Computed values

Task: estimate the SevenNet-l3i5 (machine-learned potential) result for Si5C3Ge2 (I-4m2, #119) ((001)-plane biaxial strain: -1.6%) (remark: doubtful: it relaxed to a cell whose proportions differ from the given one's by over 8%).
Answer: V/N 14.1 Å3/atom

Task: estimate the PBEsol result for ordered Zn0.5Cd0.5Te (P-4m2, #115).
Answer: V/N 31.0 Å3/atom

Q: What does PBE+U give for GdCu5In (Pnma, #62)?
A: The V/N is 16.0 Å3/atom.

Q: What does r²SCAN+D3(BJ) give for CsAuSe (Cmcm, #63) (+2.4% uniaxial strain parallel to [100])?
A: The V/N is 36.3 Å3/atom.
As measured, unstrained CsAuSe (Cmcm) has a volume of 35.34 Å³/atom (diffraction).